Calculated properties

Within DFT (r2SCAN), NiAu₃ in P4/mmm, #123 is found to have a formation energy from the elements of 0.05 eV atom⁻¹. Within DFT (r2SCAN), Sc₆SiAs₂Se₃ in C2/m, #12 is found to have a modulus of rigidity of 58.1 GPa, a tensile modulus of 142 GPa, a negative ratio of transverse to axial strain of 0.22, a ρ of 4.61 g/cc, a bulk modulus under hydrostatic loading of 86.2 GPa and a universal anisotropy factor AU of 0.37. Within DFT (r2SCAN), CaCuZn₂ in R3m, #160 is found to have an imaginary part of the interband dielectric function at 0.5 eV of 47, an imaginary part of the interband dielectric function at 0.75 eV of 24, an imaginary part of the interband dielectric function at 1 eV of 13, an imaginary part of the interband dielectric function at 1.25 eV of 12, an imaginary part of the interband dielectric function at 1.5 eV of 8.9 and an imaginary part of the interband dielectric function at 2 eV of 6.2. Within r²SCAN+rVV10, AgCN₄H₄ in P1̄, #2 is found to have a band-gap shift per unit pressure of 21.1 meV/GPa, a calculated change in band gap per unit volumetric strain of -0.65 eV, a calculated logarithmic volume derivative of the minimum direct bandgap of 1.60 eV and a bulk modulus under hydrostatic loading of 31.1 GPa. Within r²SCAN+rVV10, Ca₄PbPo₅ in I4/mmm, #139 is found to have an energy spacing of the two uppermost valence bands of 0.52 eV. InPuF₆ in Fm3̄m, #225 was studied in r²SCAN+U, where its saturation magnetization equals 0.35 T. RbNa₂I₃ in Immm, #71 was studied in r²SCAN+rVV10, where its electron band mass equals 0.33 m_e. Within r²SCAN+rVV10, K₄OSe in P2₁/c, #14 is found to have a m*h,b of 3.7 m_e, a mh* (2° from c*) of 6.9 m_e and a hole effective mass at 2 degrees from the crystallographic a direction of 10 m_e. Within r²SCAN+rVV10, C₇H₁₄INaO₆ in C222₁, #20 is found to have a 44 component of the elastic stiffness tensor in Voigt notation of 5.4 GPa, a 55 component of the elastic stiffness tensor in Voigt notation of 8.1 GPa and a 66 component of the elastic stiffness tensor in Voigt notation of 3.9 GPa. Within r²SCAN+rVV10, KTlZn₂Cl₈ in C2/m, #12 is found to have a calculated direct band gap of 2.01 eV and a calculated Eg (with SOC) of 1.97 eV. Within DFT (r2SCAN), CrNiRh6 in P4/mmm is found to have an unscreened free-carrier plasma energy ħω_p of 6.72 eV, a minimum unscreened plasma energy over polarizations of 6.59 eV, a lowest plasmon excitation energy of 9.09 eV, a −ε1/ε2 at 633 nm of 0.79, a solar-weighted absorptance of an optically thick sample of 22 % and a luminous transmittance of a 10 nm thick film of 12 %. Within r²SCAN+rVV10, Cs₃AlSb₂ in Ibam, #72 is found to have a barycentre of the filled part of the Sb 5p band referenced to the valence band edge Ev of -1.27 eV. Cu₂Ga₂Se₇Cl₈ in C2/c, #15 was studied in r²SCAN+rVV10, where its shortest Ga–Cl bond length equals 2.16 Å, its shortest Cu–Cl bond length equals 2.31 Å and its shortest Se–Se bond length equals 2.33 Å. AlB2-type MnB2 in P6/mmm was studied in DFT (r2SCAN), where its atomic volume equals 7.9 Å³ per atom. In the lab, it shows a volume of 7.93 Å³/atom (diffraction). Within DFT (r2SCAN), LaIrCu4 in Cmmm is found to have a resistivity × MFP, worst axis of 32.3 ×10⁻¹⁶ Ω m². Cu₃Co(PO₄)₄ in Pm, #6 was studied in r²SCAN+U, where its band-gap shift per unit pressure equals -14.9 meV/GPa, its calculated change in band gap per unit volumetric strain equals 0.57 eV, its calculated logarithmic volume derivative of the minimum direct bandgap equals 0.54 eV, its volume dependence of the magnetic moment, ∂ln m/∂ln V equals -0.01 and its bulk modulus under hydrostatic loading equals 38.3 GPa.